Simulation summary

Compound; Space group; System; Theory; Remark; Result; expt.
ordered Hf0.5Zr0.5O2; P-4m2; -1.5% biaxial strain in the (100) plane; r2SCAN; -; "lattice constant c 5.137 Å; density 8.401 g/cm³; mean distance to the nearest neighbour 2.066 Å; shortest distance from Zr to its first shell of neighbours 2.060 Å; longest distance from Zr to its first shell of neighbours 2.088 Å; strain normal to the (100) plane 1.209 %"; -
Pd3Ag3Sn2; Pmm2; -; LDA; -; density of states within about 0.2 eV of the Fermi level 0.413 states/eV per atom; -
double perovskite Cs2AgAsCl6; Fm-3m; -; PBE; -; "lattice constant a 10.56 Å; density 3.728 g/cm³; mean distance to the nearest neighbour 2.795 Å; shortest distance from Cs to its first shell of neighbours 3.736 Å; longest distance from Cs to its first shell of neighbours 3.736 Å"; -
CaCdSSe; Pmm2; -; revPBE; -; lowest optical phonon at the zone centre (negative if imaginary) 48.87 cm⁻¹; -
Mn3Co4; R-3m; -3% biaxial strain in the (0001) plane; PET-OMat-S (machine-learned potential); -; volume 10 Å³/atom; -
Cu; Fm-3m; -; PBE; -; volume 12 Å³/atom; volume 11.79 Å³/atom (293 K, diffraction)
HfRuPtSi2; I-4m2; -; PBE; -; "resistivity times mean free path, ρλ (in the basal plane) 16.44 10⁻¹⁶ Ω m²; resistivity times mean free path, ρλ (along c) 9.702 10⁻¹⁶ Ω m²; Poisson's ratio (Hill average) 0.310; longitudinal speed of sound in a polycrystal 5.279 km/s; transverse speed of sound in a polycrystal 2.769 km/s; elastic Debye temperature 368.8 K"; -
Nb4ZrC2N3; P-6m2; on the lattice of Nb4VC2N3; PBEsol; -; "mean distance to the nearest neighbour 2.167 Å; mean distance from the Zr site to its 6 nearest neighbours 2.286 Å"; -
calcite-type GaBO3; R-3c; -; r2SCAN; -; "lattice constant a 4.582 Å; lattice constant c 14.21 Å; density 4.955 g/cm³; mean distance to the nearest neighbour 1.502 Å"; a = 4.571, c = 14.192 Å (single crystal, 293 K, single-crystal X-ray diffraction)
ordered Sn0.5Ge0.5Se0.25Te0.75; Cm; +0.8% uniaxial strain along [001]; AM05; doubtful; hole mass (harmonic mean over directions) 0.264 m_e; -
S2MoO9; Cmmm; -; PET-OMat-S (machine-learned potential); -; volume 12 Å³/atom; -
alpha-PbO2-type GeO2; -; -; GLLB-SC; -; calculated smallest direct gap 3.265 eV; GeO2 (rutile, P42/mnm): band gap 4.68 eV (10 K, optical absorption)
Sr2ZrPbO6; P4mm; -; SCAN; doubtful: it includes the strain energy of another functional's geometry; energy relative to the Amm2 structure -0.63 meV/atom; -
wurtzite CuH; -; +2% biaxial strain in the (10-10) plane; PBE; -; lowest optical phonon at the zone centre (negative if imaginary) 82.79 cm⁻¹; -
GeCSi2O8; P3; at 10 GPa; r2SCAN; -; calculated smallest direct gap 5.153 eV; -
HfMoCN; P3m1; -; PET-OMat-S (machine-learned potential); -; volume 11 Å³/atom; -
NaBiHf2O6; P4mm; -; r2SCAN; doubtful; hole mass (harmonic mean over directions) 1.803 m_e; -
WSnTe4; P3m1; -; r2SCAN+rVV10; -; formation energy 0.1 eV/atom; -
ζ-Nb2O5; -; -0.8% uniaxial strain along [010]; PBEsol; -; volume 12 Å³/atom; unstrained Nb2O5 (C2/c): volume 11.91 Å³/atom (diffraction)
Ti2MoPtSi4; Pm; -; PBEsol; -; volume 15 Å³/atom; -
YScAl2N4; Pmm2; -2.25% biaxial strain in the (100) plane, other dimensions held; LAK; -; hole mass (harmonic mean over directions) 0.496 m_e; -
Zr6FeTe2; P-62m; -; RPBE; -; formation energy -0.5 eV/atom; -
ordered PbSe0.125Te0.875; C2/m; -1.6% uniaxial strain along [010]; LDA; -; volume 31 Å³/atom; -
Pb3Zr2TiO9; Amm2; at 4 GPa; PBE0; -; calculated band gap 4.7 eV; -